- VTi3C2N2 (P4/mmm, tetragonal): DFT-PBEsol lowest Γ-point phonon frequency excluding acoustic modes (imaginary reported as negative) 245.3 cm-1
- fergusonite LaNbO4 (C2/c, monoclinic), [001] axis strained uniaxially by -0.8%: DFT (r2SCAN) (remark: without LO-TO splitting) highest optical phonon frequency at Γ 802 cm-1; vs measured: LaNbO4 (C2/c): highest zone-centre phonon = 803 cm⁻¹ (at room temperature, by Raman spectroscopy, on a polycrystal)